First-principles data

| crystal | space group | system | measured | method | remark | result |
|---|---|---|---|---|---|---|
| InHf$_2$N | R-3m | - | - | DFT (PBEsol) | - | ρ(300 K) 22 μΩ-cm |
| HgTe | F-43m | - | band gap 0 eV (a semimetal, at an unstated temperature) | hybrid DFT (HSE06) | - | computed VBM–CBM gap 0.0 eV |
| ScHfNO2 | I212121 | - | - | DFT (r2SCAN) | - | V/N 12 Å3/atom |
| Cu$_4$ZrMg$_3$ | Im-3m | - | - | hybrid DFT (HSE06) | - | N(E) within ~0.2 eV of E$_F$ 0.647 states/eV per atom |
| Ga$_3$BN$_4$ | P-43m | - | - | DFT-LDA | doubtful: it includes the strain energy of another functional's geometry | enthalpy of mixing ΔH$_{mix}$ from the F-43m end members GaN and BN 190.7 meV per atom |
| β-As$_2$Te$_3$ | R-3m | biaxial ε$_∥$ = -1.6%, (0001) plane | unstrained As2Te3 (C2/m): volume 28.47 Å³/atom (diffraction) | BEEF-vdW | - | V/N 30 Å3/atom |
| HgCsF | P4/nmm | - | - | DFT (r2SCAN) | without LO-TO splitting | top zone-centre optical mode 156 cm-1 |
| GaAlBi$_2$O$_6$ | Cm | - | - | DFT (PBEsol) | doubtful: the cell and its end members may not have kept one structure | enthalpy of mixing ΔH$_{mix}$ from the Cm end members BiGaO$_3$ and BiAlO$_3$ 4.520 meV per atom |
| Ga$_2$Sr$_3$O$_6$ | I4/mmm | - | - | DFT (PBEsol) | - | long-wavelength index of refraction (isotropic average) 2.050 |
| AgLuFr$_2$Br$_6$ | Fm-3m | +1.5% uniaxial deformation along [110], cell otherwise fixed | - | hybrid DFT (HSE06) | - | computed VBM–CBM gap 4.2 eV |
| 3R-NbS$_2$ | - | - | - | r2SCAN+D3(BJ)-ATM | - | V/N 20 Å3/atom |
| Zr$_4$GeC$_2$P | P-6m2 | - | - | DFT (r2SCAN) | - | ρ 6.304 g/cm^3; mean NN distance 2.447 Å; unit cell dimension a 3.410 Å; c 12.88 Å; ⟨d⟩ from the Zr site to its 3 NNs 2.345 Å |
| InSc$_3$Sr$_2$O$_8$ | Cm | biaxial ε$_∥$ = +1.5%, (100) plane | - | DFT (PBEsol) | - | V/N 13 Å3/atom |
| CaIn2O4 | Fd-3m | - | CaIn2O4 (orthorhombic, Pnma): band gap 3.88 eV (powder, diffuse reflectance) | hybrid DFT (HSE06) | - | computed direct band gap 3.581 eV |
| Zn$_2$Hg$_2$BeSe$_5$ | I-4m2 | - | - | TASK | - | harmonic mean of the directional hole effective masses 0.272 m_e |
| Si$_4$C$_3$Ge | I-42m | uniaxial strain ε = +0.5% along [110] | - | DFT (r2SCAN) | without LO-TO splitting | top zone-centre optical mode 730 cm-1 |